First-principles data

- alpha-WO3 (P4/ncc), [110] axis strained uniaxially by +3%: PBEsol volume 14.1 Å³/atom; vs measured: unstrained WO3 (P4/ncc): volume 13.74 Å³/atom (diffraction)